DFT results

| compound | symmetry | functional | result | experiment |
|---|---|---|---|---|
| Cu₂O(SO₄) | Pnnm, orthorhombic | r2SCAN+U | V_zz at the S nucleus 2.70 ×10²¹ V/m²; EFG asymmetry (S) 0.88; magnitude of C_Q(S) 4.53 MHz; highest NQR transition frequency for S 2.54 MHz | - |
| La₄Pt₂In₅ | P2/m, monoclinic | r2SCAN | elastic stiffness constant C44 35.1 GPa; elastic stiffness constant C55 25.2 GPa; elastic stiffness constant C66 30.7 GPa; elastic stiffness constant C15 -0.1 GPa; elastic stiffness constant C25 -0.7 GPa; elastic stiffness constant C35 4.8 GPa | - |
| hexagonal close-packed Pb | - | r2SCAN | cell volume per atom 30.9 Å3/atom | volume 29.31 Å³/atom (diffraction) |
| Sr₂PdPtIn₄ | Amm2, orthorhombic | r2SCAN | unscreened free-carrier plasma energy ħω_p 4.24 eV; minimum Drude plasma frequency over polarization directions 3.56 eV; lowest plasmon excitation energy 11.06 eV; quasi-static Q_LSPR (−ε_1/ε_2) at 633 nm 0.10; fraction of incident sunlight absorbed by an opaque specimen 40 %; daylight transmittance of a 10 nm film 28 % | - |
| Cu₅Au₂Ga₂ | P1̄, triclinic | r2SCAN | interband ε_2 at 0.5 eV 105; interband ε_2 at 0.75 eV 89; interband ε_2 at 1 eV 48; interband ε_2 at 1.25 eV 34; interband ε_2 at 1.5 eV 25; interband ε_2 at 2 eV 18 | - |
| Sc₈Co₂Ag | Imm2, orthorhombic | r2SCAN | elastic stiffness constant C11 126 GPa; elastic stiffness constant C12 39.2 GPa; elastic stiffness constant C13 45.2 GPa; elastic stiffness constant C22 116 GPa; elastic stiffness constant C23 47.6 GPa; elastic stiffness constant C33 123 GPa | - |
| ScHfInAl | P4mm, tetragonal | r2SCAN | density of electronic states at ε_F 0.67 per eV per atom | - |
| CaPd₂Sn₂ | C2/m, monoclinic | r2SCAN | Ca 3d projected DOS at the Fermi level (states/eV per Ca atom) 0.23; Pd 4d projected DOS at the Fermi level (states/eV per Pd atom) 0.17; Sn 5s projected DOS at the Fermi level (states/eV per Sn atom) 0.054; Sn 5p projected DOS at the Fermi level (states/eV per Sn atom) 0.37 | - |
| WMo3Te2Se6 | P3m1 | r2SCAN+rVV10 | average W Bader charge 1.19 e; average Mo Bader charge 0.92 e; average Te Bader charge -0.29 e; average Se Bader charge -0.56 e | - |
| CH₈N₄O₄S | P1̄, triclinic | r2SCAN+rVV10 | shear elastic modulus 10.3 GPa; Young modulus 26.7 GPa; Poisson's ratio 0.30; crystallographic density D_x 1.88 g/cc; modulus of hydrostatic compression 16.4 GPa; universal anisotropic index 4.8 | - |
| Sc₃AsTe₂ | C2/m, monoclinic | r2SCAN | ⟨ε_2^inter⟩ (800–2500 nm) 12 | - |
| FeP2TeO8 | P-1 | r2SCAN+U | number of 5p electrons per tellurium atom in filled states 1.8; occupied Te 5p band centre relative to the VBM -6.97 eV; number of 2p electrons per oxygen atom in filled states 4.9; occupied O 2p band centre relative to the VBM -4.69 eV | - |